Computed values

[PBEsol] Fe3 Sn1 (#194): density of states within about 0.2 eV of the Fermi level = 0.659 states/eV per atom, spin polarisation near the Fermi level = -8.64 %, largest spin moment on one atom = 2.200 μB, magnetocrystalline anisotropy (positive for an easy axis) = -0.077 meV/atom, magnetocrystalline anisotropy per volume (positive for an easy axis) = -0.936 MJ/m³, orbital moment of the most magnetic element = 0.058 μB; vs experiment: ordered moment 2.27 μB (single crystal, for Fe, 2 K, SQUID saturation magnetisation per Fe), magnetic anisotropy constant -1.23 MJ/m³ (at 2 K, by magnetometry, on a single crystal)
[PBEsol+D3(BJ)] NaCu2LaP2 (P-3m1): density of states within about 0.2 eV of the Fermi level = 0.137 states/eV per atom
[r2SCAN] Cu1 Ga1 U1 (#189): density of states within about 0.2 eV of the Fermi level = 0.903 states/eV per atom, spin polarisation near the Fermi level = 59.11 %, largest spin moment on one atom = 2.333 μB
[r2SCAN] Se4 Ti5 (#87), at 5 GPa: density of states within about 0.2 eV of the Fermi level = 0.660 states/eV per atom